Computed values

According to PBEsol, ordered CdS0.8Se0.2 (R3m, rhombohedral) has a unit-cell parameter a of 4.159 Å, a c-axis length of 50.99 Å, a crystal density of 5.018 g/cm³, an average nearest-neighbor distance of 2.535 Å, a shortest Se nearest-neighbour distance of 2.601 Å and a longest Se–neighbour distance in the first coordination sphere of 2.632 Å. At the BLYP level, fluorite TiO2 shows a volume per atom of 9.7 Å³/atom. As measured, TiO2 (P42/mnm) has a volume of 10.38 Å³/atom (diffraction). At the CHGNet 0.3.0 (machine-learned potential) level, Ag3CuCo2Sn2 (Amm2) (+3% uniaxial strain along [100], other dimensions held) shows a ΔE vs. the undeformed cell of 6.063 meV/atom and a σ (uniaxial, tension positive) of 3.653 GPa. At the SevenNet-l3i5 (machine-learned potential) level, Hg2Zn4Se3Te3 (P3m1, trigonal) (+2.25% shear strain between [11-20] and [0001]) shows a ΔE vs. the undeformed cell of 0.621 meV/atom and a stress in shear of 0.306 GPa. At the PBE0 level, H4GaNF4 (I4/mcm, tetragonal) shows a calculated bandgap energy of 8.23 eV. At the PBEsol level, ordered Ga0.5Al0.5As (P3m1, trigonal) shows a volume per atom of 23.0 Å³/atom. According to r²SCAN, Ag2CuIn (P3m1) (at 2 GPa) has a volume change of -2.314 %. According to LDA, MgSiSb2 (R3m) has a volume per atom of 29.9 Å³/atom. According to PET-OMat-S (machine-learned potential), SnWO5 (Pmn2_1, orthorhombic) (-4.5% biaxial strain in the (010) plane, other dimensions held) (remark: doubtful) has a ΔE vs. the undeformed cell of 84.00 meV/atom and a mean biaxial stress (tension positive) of -22.80 GPa. According to r²SCAN, ordered Sn0.25Si0.75O2 (P3m1, trigonal) has an average electron effective mass of 0.79 m_e. At the PBEsol+U level, CdInAlO4 (R3m) (remark: without LO-TO splitting) shows a maximum zone-center phonon frequency (no LO-TO splitting) of 667 cm⁻¹. According to PBE, MnAlO3 (P-1, triclinic) (+1.2% biaxial strain in the (001) plane) has a largest atomic spin magnetic moment of 3.548 Bohr magnetons, a ΔE vs. the undeformed cell of 2.856 meV/atom and a mean biaxial stress (tension positive) of 4.244 GPa. According to PET-OMat-S+D3(BJ) (machine-learned potential), tetragonal BiOCl (at 6 GPa) (remark: without LO-TO splitting) has a maximum zone-center phonon frequency (no LO-TO splitting) of 500 cm⁻¹. At the PET-MAD-S 1.6 (machine-learned potential) level, HfTiC2 (P4/mmm) (remark: without LO-TO splitting) shows a maximum zone-center phonon frequency (no LO-TO splitting) of 640 cm⁻¹. At the PBE level, Pb2FeNbO6 (P4/mmm) (-2.4% biaxial strain in the (001) plane) (remark: not the ground state) shows a density of states within about 0.2 eV of the Fermi energy of 0.251 states/eV per atom, a spin polarisation of the electronic states near the Fermi level of -55.61 %, a largest atomic spin magnetic moment of 3.225 Bohr magnetons and a mean biaxial stress (tension positive) of -6.622 GPa. When unstrained PbFe0.5Nb0.5O3 (alloy, rhombohedral perovskite, R3) is measured, the ordered moment is 2.55 μB (polycrystal, for Fe, 4.2 K, neutron diffraction). At the SevenNet-l3i5 (machine-learned potential) level, SrRuSe3 (Pm-3m, cubic) shows a formation enthalpy of -0.46 eV per atom.